Computed values

TPSS predicts that triclinic MnSc2S2Se2 (P1) has a net moment of 0.71 μB/atom.
DFT (r2SCAN) predicts that hexagonal KVCl3 (P6_3/mmc) (remark: not the ground state) has a net moment of 0.60 μB/atom.
WC predicts that tetragonal CdAg2VS4 (I-4) has a net moment of 0.12 μB/atom.
DFT (r2SCAN) gives monoclinic Ba2V3O9 (P2_1) (+2.25% uniaxial strain along [001]) a net moment of 0.07 μB/atom.
DFT (r2SCAN) predicts that ErSi2 (I41/amd) (remark: doubtful: it relaxed to a cell whose proportions differ from the given one's by over 8%) has a net moment of 0.84 μB/atom.
DFT (r2SCAN) gives monoclinic MnGaP2O8 (C2) a net moment of 0.33 μB/atom.
DFT (r2SCAN) predicts that MnFeAl2 (P4/mmm) (remark: doubtful: it relaxed to a cell whose proportions differ from the given one's by over 8%) has a net moment of 1.35 μB/atom. Experimentally, MnFeAl2 (alloy, Pm-3m) has a saturation moment per atom of 0.4725 μB (5 K, vibrating sample magnetometry).
PBEsol+SOC gives rhombohedral vanadium(IV) selenide (R-3m) a net moment of 0.23 μB/atom.
BLYP predicts that orthorhombic Fe2BiSbO8 (Immm) has a net moment of 0.00 μB/atom.
vdW-DF-C09 predicts that Pd2Ni (I4/mmm) (+3% uniaxial strain along [001], other dimensions held) has a net moment of 0.48 μB/atom.
DFT-PBEsol gives tetragonal CoPt3Ni4 (P4/mmm) a net moment of 0.68 μB/atom.
LDA (VWN) gives tetragonal EuAgTeF (P4/nmm) a net moment of 1.75 μB/atom.
DFT-PBEsol predicts that PdNi2Ga (P4/mmm) has a net moment of 0.19 μB/atom.
rVV10 predicts that orthorhombic Ta2TiFe3Co3Si3 (Imm2) has a net moment of 0.42 μB/atom.
DFT (r2SCAN) gives orthorhombic PrCu2B2 (Fmmm) a net moment of 0.38 μB/atom.
r2SCAN+SOC gives TiV2MoO6 (R3) (remark: doubtful) a net moment of 0.20 μB/atom.
DFT-PBEsol predicts that Ti2PdAu (Fm-3m) (on the lattice of Sc2PdAu) has a net moment of 0.34 μB/atom.
PBEsol+SOC gives tetragonal MnInGaTe4 (I-4) (on the lattice of MgInGaTe4) a net moment of 0.71 μB/atom.
hybrid DFT (HSE06) gives tetragonal TmBi2O4Br (P4/mmm) (-0.75% biaxial strain in the (001) plane) a net moment of 0.25 μB/atom.
HISS gives cubic Sr2VWO6 (Fm-3m) (remark: not the ground state; doubtful: the cell isn't fully relaxed) a net moment of 0.30 μB/atom.
PBEsol+SOC predicts that tetragonal chromium mononitride (I4/mmm) has a net moment of 0.00 μB/atom.
hybrid DFT (HSE06) predicts that rhombohedral CaMnSi2O6 (R-3) (-3% uniaxial strain along [11-20], other dimensions held) has a net moment of 0.50 μB/atom.
r2SCAN-L gives trigonal NbWVO9 (P3m1) a net moment of 0.17 μB/atom.
SCAN gives LaFeF6 (Fm-3m) (+0.8% biaxial strain in the (110) plane) a net moment of 0.62 μB/atom.